Computed values

crystal  space group  system  theory  result  experiment
rhombohedral Dy2O3  No. 166  without spin polarization  DFT (r2SCAN)  E_f -3.79 eV per atom  Dy2O3 (C-type, Ia-3): formation enthalpy = -1863 kJ/mol (298.15 K)
tetragonal Ni4Pt  No. 87  -  DFT (r2SCAN)  modulus of elasticity in shear 95 GPa; E-modulus 249 GPa  -
orthorhombic Nb2MoCN2  No. 25  dilute Cu impurity  DFT (r2SCAN)  ΔH_sol(Cu) 2.44 eV; Cu solution enthalpy at saturation 2.44 eV; Cu solute misfit volume ΔV -2.3 Å3; enthalpy of solution at saturation relative to that from the pure element 0.00 eV  -
BiVO3  R3c  -  DFT (r2SCAN)  incompressibility 125 GPa  BiVO3 (Pm-3m): bulk modulus = 165 GPa (synchrotron powder XRD on decompression in a diamond anvil cell)
cubic Ni12Si3As  No. 229  C_{i}  DFT (r2SCAN)  C binding energy (one added atom) -1.83 eV; effective volume of one added carbon atom 14.5 Å3; change in total cell magnetisation on addition of one carbon atom 0.00 μ_B  -
cubic VIrSi  No. 216  -  DFT (r2SCAN)  net spin moment 0.00 μB/atom  -
monoclinic CsAg2I3  No. 4  -  DFT (r2SCAN)  average volume per atom 38.4 Å³ per atom  CsAg2I3 (Pnma): volume = 39.52 Å³/atom (diffraction)
rhombohedral Rb3ThSbO6  No. 167  -  DFT (r2SCAN)  modulus of elasticity in shear 26 GPa; E-modulus 65 GPa  -
monoclinic Pb3ZrO8  No. 3  -  hybrid DFT (HSE06)  E_f -1.43 eV per atom  -
Ti3CO  C2/c  interstitial He  DFT (r2SCAN)  He binding energy (one added atom) -2.74 eV; effective volume of one added helium atom 5.5 Å3; change in total cell magnetisation on addition of one helium atom 0.00 μ_B  -
tetragonal BaLa2Cu2N3  No. 139  -  DFT (r2SCAN)  average volume per atom 18.3 Å³ per atom  -
cubic Lu2S3  No. 206  Fe_{Lu}  the study of a defect (r2SCAN, against HSE06's band edges)  defect formation energy for a midgap Fermi level, minimized over the allowed atomic chemical potentials 1.04 eV  -
orthorhombic ZnAl2As2Te  No. 29  -  DFT (r2SCAN)  net spin moment 0.00 μB/atom  -
orthorhombic MgCo8CdB8  No. 59  -  DFT (r2SCAN)  average volume per atom 9.0 Å³ per atom  -
monoclinic LiMgAlSi3As6  No. 4  -  HSEsol  average volume per atom 21.8 Å³ per atom  -
monoclinic Ca4Cd3ZnHf8O24  No. 6  -  DFT (r2SCAN)  incompressibility 175 GPa  -